{"formula": "rock salt NTi", "xc": "SCAN", "volume [Å3/atom]": 9.5, "measured": "volume 9.51 Å³/atom (diffraction)"}
{"formula": "zinc blende AsIn", "xc": "DFT (LDA)", "volume [Å3/atom]": 27.4, "measured": "volume 27.79 Å³/atom (diffraction)"}
{"formula": "Co5Ni", "sg": "P2/m, monoclinic", "case": "(001)-plane biaxial strain: +1.5%", "xc": "DFT (LDA)", "density of states within about 0.2 eV of the Fermi energy [states/eV per atom]": 1.139, "spin polarization around the Fermi energy [%]": -70.77, "largest single-site spin moment (m_max) [μB]": 1.644}
{"formula": "CdMgO4Zn2", "sg": "Pm, monoclinic", "xc": "mBJ", "theoretical band gap E_g [eV]": 2.53}